We ran mBJ on CdMgTe2 (P3m1, no. 156) and found that its electron band mass is 0.19 m0.
When Au (+1.5% biaxial strain parallel to (001)) is calculated with EAM (force field), the strain energy E_s is 1.462 meV per atom and the mean in-plane stress (negative in compression) is 0.720 GPa.
We ran PET-OMat-S (machine-learned potential) on SrNaInHg (P4/nmm) and found that its formation energy is -0.31 eV atom⁻¹.
We ran GGA-PBE on BaLaLi10 (Pmmm) and found that its density of states within about 0.4 eV of the Fermi energy is 0.839 states/eV per atom.
We ran GGA-PBE on FeCuIr4Se8 (F-43m, no. 216) (+1% [001] uniaxial strain, lateral dimensions fixed) (remark: not the ground state) and found that its density of states within about 0.4 eV of the Fermi energy is 0.493 states/eV per atom, its spin polarization P close to the Fermi level is -16.35 %, its largest local magnetic moment (spin contribution) is 3.037 μB, its strain energy E_s is 0.867 meV per atom and its axial stress under uniaxial loading (tensile positive) is 1.364 GPa.
When Zr3Nb3SnSb (R3, no. 146) is calculated with r²SCAN, the density of states within about 0.2 eV of the Fermi energy is 1.226 states/eV per atom.
Experiment gives InP (F-43m) a shear modulus of 34.3 GPa (isotropic average of measured elastic constants) and a Young's modulus of 92 GPa (zincblende, single crystal, 300 K, any direction within (111) plane, derived from measured elastic constants, ultrasound velocity). We ran PW91 on InP and found that its Hill-averaged shear modulus G_H is 30.90 GPa, its VRH Young's modulus is 79.03 GPa and its energy relative to wurtzite is -6.12 meV per atom.
We ran MACE-MPA-0 (machine-learned potential) on PtNi3Al4 (R3, no. 146) and found that its bulk modulus is 165 GPa.
We ran MACE-MPA-0 (machine-learned potential) on AgAlO2 (P3m1) and found that its lowest zone-center optical phonon frequency (negative if imaginary) is 58.83 cm-1.
When Mg2ZnO3 (P-3m1, no. 164) (+1% biaxial strain parallel to (0001)) is calculated with GGA-PBEsol, the lowest zone-center optical phonon frequency (negative if imaginary) is 138.1 cm-1, the average electronic part of the relative permittivity is 3.751, the polarization-averaged long-wavelength refractive index is 1.937 and the double refraction (n_e − n_o) is -0.029.
We ran GGA-PBE on CdZn4Se5 (I-4m2, no. 119) (+1.2% biaxial strain parallel to (001)) and found that its electron band mass is 0.08 m0.
When SnSi3C4 (P3m1, no. 156) is calculated with GGA-PBEsol, the average volume per atom is 11.7 A^3/atom.
When LaLuAl2O6 (R32, no. 155) (+1% axial strain in the [0001] direction) is calculated with HSE06@PBE, the calculated band gap is 7.18 eV.
When AlB5N6 (P-6m2) is calculated with DFT-LDA, the calculated minimum direct energy gap is 2.532 eV.
When Ag (pressurized to 6 GPa) is calculated with SCC-DFTB (tight binding), the density of states within about 0.2 eV of the Fermi energy is 0.322 states/eV per atom and the mean carrier speed at the Fermi energy is 11.98 10⁵ m/s.
When PbFe2SnO6 (P4/mmm) is calculated with r²SCAN (remark: doubtful), the density of states within about 0.2 eV of the Fermi energy is 0.324 states/eV per atom.
Experimentally, unstrained PtSe2 (P-3m1) has a volume of 20.18 Å³/atom (diffraction). When 1T-PtSe2 (P-3m1) (-1.5% biaxial strain in the (0001) plane) is calculated with DFT-LDA, the average volume per atom is 19.0 A^3/atom.
When vacancy-ordered double perovskite Cs2SnCl6 is calculated with DFT-LDA, the polycrystalline Poisson's ratio ν (Hill average) is 0.282, the isotropic aggregate V_P is 2.971 km s⁻¹, the polycrystalline transverse sound velocity is 1.637 km s⁻¹ and the Debye temperature Θ_D from the average sound velocity is 179.8 K.
We ran GGA-PBE on HfZrW2P4 (Pmm2, no. 25) (-1.5% biaxial strain parallel to (010)) and found that its calculated band gap is 0.00 eV.
When Fe2Cu2InAl (P-6m2, no. 187) is calculated with WC, the magnetic moment per atom is 0.74 μB per atom.
When Co3PdSi4 (R3, no. 146) is calculated with DFT-LDA, the density of states within about 0.2 eV of the Fermi energy is 0.421 states/eV per atom.
When ScInAlN3 (P3m1, no. 156) (-0.5% biaxial strain parallel to (0001)) is calculated with PET-OMAD-S (machine-learned potential), the strain energy E_s is 0.806 meV per atom and the mean in-plane stress (negative in compression) is -2.448 GPa.
We ran GGA-PBEsol on Mg2SSe (P-4m2, no. 115) (+1% axial strain in the [110] direction) and found that its unit cell dimension a is 4.110 Å, its lattice constant c is 5.757 Å, its ρ is 2.726 g/cm^3, its average nearest-neighbor distance ⟨d_NN⟩ is 2.488 Å, its min. S–1NN distance is 2.466 Å and its d_max from S to its first coordination shell is 2.466 Å.
Measurements on unstrained SrTiO3 (Pm-3m) find a volume of 11.91 Å³/atom (diffraction). When SrTiO3 (Imma, no. 74) (-1.5% axial strain in the [100] direction) is calculated with RPBE, the average volume per atom is 12.4 A^3/atom.